{"formula": "Ag5F", "sg": "Cmmm", "xc": "r2SCAN", "mean Bader charge (Ag) [e]": 0.15, "mean Bader charge (F) [e]": -0.76}
{"formula": "Br8Fe2PdTl", "sg": "Cm", "xc": "r2SCAN+U+rVV10", "mean Bader charge (Tl) [e]": 0.73, "mean Bader charge (Fe) [e]": 1.29, "mean Bader charge (Pd) [e]": 0.66, "mean Bader charge (Br) [e]": -0.50}
{"formula": "C22H18CuN2O18Yb2", "sg": "P-1", "xc": "r2SCAN+rVV10", "elastic constant (C44) [GPa]": 11.5, "elastic constant (C55) [GPa]": 17.5, "elastic constant (C66) [GPa]": 14.8, "elastic constant (C14) [GPa]": -0.6, "elastic constant (C15) [GPa]": 11.9, "elastic constant (C16) [GPa]": 6.6}
{"formula": "HfP4Ru6", "sg": "P-6m2", "xc": "r2SCAN", "energy of formation [eV/atom]": -0.8}
{"formula": "LaPtSc", "sg": "P4/nmm", "xc": "r2SCAN", "colour CIELAB (L*)": 80, "colour CIELAB (a*)": -5, "colour CIELAB (b*)": 18, "colour CIELAB (C*)": 19}
{"formula": "Mo2O4Zn", "sg": "Fd-3m", "xc": "r2SCAN+U", "bulk modulus [GPa]": 169}
{"formula": "1T-MnSe2", "sg": "P-3m1", "xc": "r2SCAN+rVV10", "volume [Å³/atom]": 21, "observed": "MnSe2 (Pa-3): volume 22.02 Å³/atom (diffraction)"}
{"formula": "Ga2Pt2RhSnY3", "sg": "Amm2", "xc": "r2SCAN", "reflectance (450 nm) [%]": 48, "reflectance (550 nm) [%]": 49, "reflectance (633 nm) [%]": 45, "reflectance (650 nm) [%]": 44}